Computed values

formula & symmetry & system & functional & remark & result & expt. \\
\hline
In$_2$Sc$_3$N$_5$ (100) & No. 12 & 4.7 Å thick layer & PBE & - & work function 5.0 eV & - \\
Ga$_3$ScO$_6$ & No. 148 & - & PBEsol & - & elastic Debye temperature 593.5 K & - \\
ZnCdSSe (11$\bar{2}$0) & No. 156 & 4.0 Å thick layer & PBEsol & - & electron affinity 3.6 eV & - \\
Al$_3$CuAg & No. 156 & Cu$_{\mathrm{Ag}}^{0}$ defect, 30-atom host supercell, chemical potentials taken from the elemental phases & SevenNet-0 (machine-learned potential) & - & formation energy -0.3 eV & - \\
HgCdPCl & No. 160 & - & PBE+D3(BJ) & - & lattice constant a 4.305 Å; lattice constant c 20.99 Å; density 5.609 g/cm³; mean distance to the nearest neighbour 2.547 Å; mean spacing of the layers 6.998 Å & - \\
Nb$_4$TiCN$_4$ & No. 12 & C$_{\mathrm{i}}^{0}$ defect, periodic cell with 30 atoms & PBEsol & - & largest shift of a host atom 1.309 Å & - \\
GaCrS$_2$Br$_2$ & No. 25 & atomically thin sheet, 2L & rev-vdW-DF2 & - & mean distance to the nearest neighbour 2.453 Å; height between the outermost atoms 13.69 Å; mean spacing of the layers 8.011 Å & - \\
Fe$_3$GaO$_6$ & No. 146 & - & PBE & doubtful: it includes the strain energy of another functional's geometry & energy of mixing from Fe2O3 and Ga2O3 in the R-3c structure 46.21 meV/atom & - \\
W$_3$TaSe$_4$Te$_4$ & No. 156 & - & r²SCAN+rVV10 & - & lattice constant a 3.456 Å; lattice constant c 27.26 Å & - \\
bcc chromium metal & - & Ti$_{\mathrm{Cr}}$ defect, 12.5% Ti substitution & PBE & - & density of states within about 0.4 eV of the Fermi level 0.714 states/eV per atom & - \\
AlF3 & Pm-3m & - & PBEsol & - & mean electronic relative permittivity 1.915; long-wavelength refractive index (mean over directions) 1.384; birefringence (extraordinary less ordinary index) 0.000 & AlF3 (R-3c): refractive index 1.385 \\
α-lithium metaaluminate (11$\bar{2}$0) & - & 8.4 Å thick layer & PBEsol & - & ionization energy 5.9 eV & - \\
β-Ge3N4 & P63/m & - & PBEsol & - & lattice constant a 8.093 Å; lattice constant c 3.098 Å & a = 8.038, c = 3.074 Å (powder) \\
Mn$_2$PtNi & No. 139 & - & PBE & not the ground state & bulk modulus 151 GPa & - \\
GeSb$_2$Se$_4$ & No. 160 & atomically thin sheet, 1-layer & optB88-vdW & - & formation energy -0.2 eV/atom & - \\
H2NiO2 & P-3m1 & sheet, 2 layers & LDA & - & electron affinity 1.3 eV & - \\
Li3CrO4 & Pmn21 & - & r2SCAN & - & calculated widest gap near the Fermi level 2.563 eV; calculated gap between filled and empty levels 0.000 eV & - \\
Nb2AsP & Imm2 & (010) surface, 8.4 Å film & LDA & - & mean distance to the nearest neighbour 2.495 Å; distance between the film's outermost nuclei 6.979 Å; shortest distance between two atoms 2.440 Å & - \\
AlIr$_2$Si$_2$ (10$\bar{1}$0) & No. 164 & 10.7 Å thick layer & PET-OMat-S (machine-learned potential) & - & surface energy 1.6 J/m2 & - \\
MgGeN$_2$ (magnesium germanium nitride) & No. 166 & - & PBE & doubtful: it includes the strain energy of another functional's geometry & formation energy -0.3 eV/atom & - \\
Mo$_3$WTe$_8$ & No. 187 & Mo$_{\mathrm{Te}}^{0}$ defect (site 4 of 4), 36-atom host supercell, chemical potentials taken from the elemental phases & r2SCAN & doubtful: it includes the strain energy of another functional's geometry & formation energy 4.2 eV & - \\
AgNiAl & I4mm & Co substituting for Ni, 1 in 9 & PBE & - & lattice constant a 2.989 Å; lattice constant c 9.515 Å; mean distance from the doped site to its 4 nearest neighbours 2.410 Å; change in volume per atom -0.093 % & - \\
NiIr & P4/mmm & - & PBE & - & density of states within about 0.4 eV of the Fermi level 1.406 states/eV per atom & - \\
Ag (elemental silver) & No. 139 & - & PBE & - & volume 18 Å³/atom & Ag (Fm-3m): volume 17.06 Å³/atom (diffraction) \\
monoclinic indium monoselenide & - & atomically thin sheet, 1-layer & HSE06@PBE & - & ionization energy 5.8 eV & - \\
Ga$_2$InScO$_6$ (10$\bar{1}$0) & No. 164 & 11.5 Å thick layer & SevenNet-l3i5 (machine-learned potential) & - & surface energy 0.9 J/m2 & - \\
Mo$_2$AlW$_3$N$_6$ & No. 8 & - & PET-OMat-S (machine-learned potential) & - & shear modulus (Hill average) 200.7 GPa; Young's modulus (Hill average) 500.5 GPa; highest zone-centre vibration of the computed cell 675.4 cm⁻¹ & - \\
SnGeO$_4$ & No. 164 & V$_{\mathrm{Ge}}^{0}$ defect, 24-atom host supercell, chemical potentials taken from the elemental phases & LDA & doubtful: it includes the strain energy of another functional's geometry & formation energy 10.0 eV & - \\
B$_4$N$_3$As & No. 25 & Ge$_{\mathrm{B}}$ defect (next to 4 N), 12.5% Ge substitution & MS2 & - & density of states within about 0.4 eV of the Fermi level 0.116 states/eV per atom & - \\
CuTa (11$\bar{2}$0) & No. 166 & 6.9 Å thick layer & PBEsol & - & work function 3.8 eV & - \\
PbB2C2 & I4/mcm & - & PBEsol & doubtful & shear modulus (Hill average) 56.13 GPa; Young's modulus (Hill average) 146.2 GPa; elastic constant C11 304.6 GPa; elastic constant C12 195.8 GPa; elastic constant C13 47.59 GPa; elastic constant C33 119.5 GPa & - \\
alpha-cristobalite SiO2 & P41212 & (100) surface, 7.6 Å film & HSE06@PBE & - & calculated band gap 7.6 eV & bulk SiO2 (quartz, P3121): band gap 9.0 eV (approximate) \\